Calculated properties

According to r²SCAN, Ga3P2As (#8) has a computed min. direct gap of 1.451 eV.
Experiment gives GaTe (P63/mmc) a smallest direct gap of 1.45 eV (film, optical transmission). According to revPBE, hexagonal GaTe (#194) (remark: doubtful: the gap is so narrow that the bands may be crossed or inverted) has a computed min. direct gap of 0.615 eV.